Simulation summary

We ran DFT-r2SCAN on FeCo₅Al₄ [P4/mmm] and found that its volume is 11.4 A^3/atom.
We ran rigid-ion Morse (force field) on SrLi2O2 [I41/amd] and found that its volume is 13.9 A^3/atom.
When SrCaHf₂O₆ [I4̄2m] is calculated with MACE-MPA-0 (machine-learned potential), the volume is 13.5 A^3/atom.
We ran AM05 on MgTe [P63/mmc] (at 4 GPa) and found that its volume is 29.5 A^3/atom. When MgTe (P63mc) at ambient pressure is measured, the volume is 32.42 Å³/atom (diffraction).
When Ba₃SrAu₂O [C2/m] is calculated with MACE-MPA-0 (machine-learned potential), the volume is 33.3 A^3/atom.
We ran DFT-PBEsol on Sn₄Si₃Ge [P3m1] ((0001) plane strained biaxially by +0.75%) and found that its volume is 27.5 A^3/atom.
When TiSn₂NbTe₈ [P3m1] is calculated with rVV10, the volume is 30.5 A^3/atom.
When Ti₃S₄Te₂ [P3̄m1] ((0001) plane strained biaxially by -1.5%) is calculated with rev-vdW-DF2, the volume is 20.9 A^3/atom.